{"formula": "Au2Cu2SnSb", "sg": "R3m", "xc": "SG4", "ΔEf [eV/atom]": 0.06}
{"formula": "ScIn4GaN6", "sg": "C2/m", "xc": "r2SCAN meta-GGA", "ΔEf [eV/atom]": -0.30}
{"formula": "GaB4N4P", "sg": "R3m", "xc": "PET-MAD-S 1.6 (machine-learned potential)", "ΔEf [eV/atom]": -0.57}
{"formula": "β-diniobium nitride", "xc": "N12", "ΔEf [eV/atom]": -0.95, "expt.": "formation enthalpy = -255.6 kJ/mol (298.15 K, combustion bomb calorimetry)"}
{"formula": "ZrAu4Zn3", "sg": "P4/mmm", "xc": "AM05", "ΔEf [eV/atom]": -0.34}
{"formula": "K2NbSbO6", "sg": "Fm-3m", "xc": "DFT (PBEsol)", "ΔEf [eV/atom]": -2.17}
{"formula": "Zr8Pt2CuNi", "sg": "I4/mmm", "xc": "HSE06 hybrid DFT", "ΔEf [eV/atom]": -0.48}
{"formula": "In2Al3P4Sb", "sg": "R3m", "xc": "DFT (PBEsol)", "ΔEf [eV/atom]": -0.29}